First-principles data

* La6Rh2CoPt in R3, Pd substituting for Rh (next to 1 Co and 6 La), 1 in 8: LDA D(E) averaged from about 0.4 eV below to about 0.4 eV above E$_F$ 0.764 states/eV per atom
* AgAlTe2 in I-42d: PBE0 cell volume per atom 30.7 A^3/atom; vs measured: volume = 29.31 Å³/atom (diffraction)
* ScZrRh$_2$ in P4/mmm, tetragonal, point defect $\mathrm{Nb_{Sc}}$, 1 of 8 replaced: r²SCAN energy of substitution 1.77 eV
* Sn$_2$PtSe$_6$ in C2/m, monoclinic: HSE06 calculated widest band gap in the vicinity of the Fermi level 1.044 eV, calculated energy separation between the highest filled and lowest empty states 1.044 eV
* ZnTa$_2$O$_6$ in P4$_2$/mnm, tetragonal, point defect $\mathrm{Zr_{Ta}}$, 1 of 8 replaced: HSE06 calculated widest band gap in the vicinity of the Fermi level 4.396 eV, calculated energy separation between the highest filled and lowest empty states 0.000 eV; vs measured: undoped ZnTa2O6 (Pbcn): band gap = 4.36 eV
* Hf$_4$MnFe$_3$ in P4/mmm, tetragonal, (110) surface, 6.6 Å thin film: PET-OMat-S (machine-learned potential) surface energy γ 2.12 J m⁻²
* MgPbSSe in P$\bar{6}$m2, hexagonal, (11$\bar{2}$0) surface, 9.9 Å thin film: MS2 valence band maximum below the vacuum level 5.24 eV
* stannite copper zinc germanium sulfide in I-42m, no. 121, Mo_Zn center, 1 in every 5 substituted: HSE06 calculated widest band gap in the vicinity of the Fermi level 0.666 eV, calculated energy separation between the highest filled and lowest empty states 0.475 eV, total spin moment per cell 2 μ_B, max. atomic spin moment m$_s$ 1.175 μ_B; vs measured: undoped Cu2ZnGeS4 (stannite, I-42m): band gap = 2.25 eV (300 K, direct)
* HfTe$_5$ in Cm, monoclinic, nanosheet, 2 ML: LDA energy of cleavage 0.20 J m⁻²
* MgYNi$_2$Si$_2$ in P$\bar{3}$m1, trigonal, (10$\bar{1}$0) surface, 13.9 Å thin film: HSE06 electron work function 4.63 eV
* Cd$_2$ZnS$_2$Te in Imm2, orthorhombic: HSE06 formation energy per atom -0.71 eV per atom
* In$_2$Al$_4$P$_3$Sb$_3$ in P3m1, trigonal: HSE06 calculated widest band gap in the vicinity of the Fermi level 0.355 eV, calculated energy separation between the highest filled and lowest empty states 0.355 eV